First-principles data

In experiments on Sc2Ir5CoB2 (P4/mbm), the saturation moment per atom is 0.12 μB (polycrystal, Faraday balance). Within PBE, Sc2Ir5CoB2 (P4/mbm) is found to have a net magnetic moment of 0.3 μB per atom. orthorhombic Ni₂SiO₅ (Cmc2₁) was studied in PBE+U, where its net magnetic moment equals 0.2 μB per atom. monoclinic AuPtMnCo₂Al₅ (Pm) was studied in LDA, where its net magnetic moment equals 0.1 μB per atom. As measured, unstrained FePt (L1_0, P4/mmm) has a saturation moment per atom of 1.7 μB (approximate value, magnetometry). Within PBEsol, cubic FePt (Pm3̄m) (on the lattice of NiFe) is found to have a net magnetic moment of 1.2 μB per atom.